First-principles data

Formula; Symmetry; Case; expt.; Theory; Remark; Result
Zr2SSeTe2; P3m1; at 1 GPa; -; SOGGA11; -; N(E) within ~0.2 eV of EF 0.192 states/eV per atom
SrPbZn₂O₂S₂; P3m1, no. 156; -; -; r2SCAN+rVV10; doubtful; hole conductivity effective mass (directional harmonic mean) 1.437 mₑ
SnSSe; P2₁/m, no. 11; -; -; r2SCAN+rVV10; -; lowest Γ-point phonon frequency excluding acoustic modes (imaginary reported as negative) 69.00 cm⁻¹
InHgBi₂As₂; Pm, no. 6; -; -; hybrid DFT (HSE06); -; average volume per atom 28 Å³ per atom
ZrTi3Si4; Cm; -2% uniaxial strain along [100]; -; hybrid DFT (HSE06); -; calculated bandgap energy 0.0 eV
Ge₂Si; I4̄m2, no. 119; -; -; PBEsol on HSE06 bands+SOC; -; "μn (∥ c, T = 300 K) 286.8 cm²/Vs; Tr(μh)/3 at T = 300 K 1868 cm²/Vs; in-plane (ab) hole mobility at 300 K 1866 cm²/Vs; c-axis μp at 300 K 1872 cm²/Vs"
SrHg₂Mg₂; I4/mmm, no. 139; -; -; DFT (r2SCAN); -; "density 6.780 g/cm3; average nearest-neighbour interatomic distance 2.996 angstrom; a-axis length 4.535 angstrom; c 12.80 angstrom; average distance from the Mg site to its 4 nearest neighbors 2.865 angstrom"
MgZn4Se2Te3; I-4m2; -2.4% uniaxial strain along [001]; -; hybrid DFT (HSE06); -; mean transverse strain ε_trans 0.879 %
Rb₂GeF₂Cl₄; C2/m, no. 12; -; -; hybrid DFT (HSE06); -; lowest Γ-point phonon frequency excluding acoustic modes (imaginary reported as negative) -29.70 cm⁻¹
Zr₂BiSb; R3m, no. 160; ε_[0001] = -1.5%, uniaxial; -; DFT-PBEsol; -; average volume per atom 25 Å³ per atom
CuAuSn; P4/nmm, no. 129; -; -; DFT-PBEsol; -; c-axis resistivity–mean free path product 10.09 10⁻¹⁶ Ω m²
BN; F4̄3m, no. 216; ε_[001] = -1.2%, uniaxial; unstrained BN (cubic, F-43m): band gap 6.0 eV; hybrid DFT (HSE06); -; calculated bandgap energy 5.5 eV
RbCdBiI6; P312; at 4.5 GPa; -; DFT (r2SCAN); without LO-TO splitting; top zone-centre optical mode 149 cm⁻¹
YZrLi₂; Fm3̄m, no. 225; -; -; hybrid DFT (HSE06); -; average volume per atom 22 Å³ per atom
Be₂Zn₃Se₃TeS; Cm, no. 8; -; -; PET-OMat-S (machine-learned potential); -; average volume per atom 21 Å³ per atom
MgYGaO₄; Imma, no. 74; -; -; DFT-PBEsol; -; θD from elastic constants 564.5 K
Ga₃AlN₃As; Pm, no. 6; +1.2% equibiaxial strain in (001); -; DFT (r2SCAN); -; "d_max from As to its first coordination shell 2.357 angstrom; (001) out-of-plane strain -0.826 %"
PbTi₄O₉; C2, no. 5; constrained to the PbGe₄O₉ lattice; -; DFT (r2SCAN); -; lowest Γ-point phonon frequency excluding acoustic modes (imaginary reported as negative) -31.19 cm⁻¹
LaYIr2B2N2; P4mm; -; -; DFT-PBEsol; -; "N(E) within ~0.2 eV of EF 0.221 states/eV per atom; G_Hill 90.65 GPa; polycrystalline Young's modulus (Hill) 237.8 GPa; second-order elastic constant C11 296.4 GPa; second-order elastic constant C12 149.7 GPa; second-order elastic constant C13 165.4 GPa"
BaSrCaFeO₅; Imm2, no. 44; at 2 GPa; -; PBEsol+DMFT; -; "largest persistent d-electron local moment in the paramagnet 2.434 Bohr magnetons; largest equal-time local magnetic moment of any d shell 2.707 Bohr magnetons"
HfZrGeN; P6̄m2, no. 187; -; -; r2SCAN-L; -; average volume per atom 16 Å³ per atom
HfNb₂S₆; P3̄1m, no. 162; -; -; HSE06+D3(BJ); -; bulk modulus 56 GPa
Pb₂AlTaO₆; Fm3̄m, no. 225; -3% equibiaxial strain in (001); -; WC; -; calculated bandgap energy 2.3 eV
CoPdGe4; R-3m; -; -; DFT (LDA); doubtful: it includes the strain energy of another functional's geometry; E_f -0.2 eV per atom
Sr₂HfO₄; Pbam, no. 55; +1.5% equibiaxial strain in (001); -; vdW-DF3-opt1; -; calculated bandgap energy 3.5 eV
InGaAl₂P₄; Cm, no. 8; -; -; PBE0; -; calculated lowest direct bandgap 3.196 eV
gamma-Si₃N₄; Fd3̄m, no. 227; ε_[001] = +2.4%, uniaxial; unstrained Si3N4 (cubic spinel, Fd-3m): band gap 4.8 eV (powder, soft X-ray absorption and emission spectroscopy); hybrid DFT (HSE06); -; calculated lowest direct bandgap 4.537 eV
CoPdPt₂Ni₄Ge₂Si₂; I4mm, no. 107; -; -; DFT-PBEsol; -; "longitudinal sound speed in the polycrystalline material 5.220 km s⁻¹; transverse elastic wave velocity in the polycrystal 2.404 km s⁻¹; θD from elastic constants 347.1 K"
wurtzite InP; P63mc; +1.5% uniaxial strain along [1-100], other dimensions held; -; Vashishta (force field); -; lowest Γ-point phonon frequency excluding acoustic modes (imaginary reported as negative) 78.75 cm⁻¹
Hf3NbCN3; P4/mmm; -; -; r2SCAN+D3(BJ)-ATM+SOC; -; E_f -1.6 eV per atom
Mg3CdAs8; C222; -; -; DFT-PBEsol; doubtful; "ε∞ (isotropic average) 12.51; static refractive index n(0) averaged over directions 3.537"
MgZrRhZn; F4̄3m, no. 216; -; -; DFT-PBEsol; -; E_f -0.4 eV per atom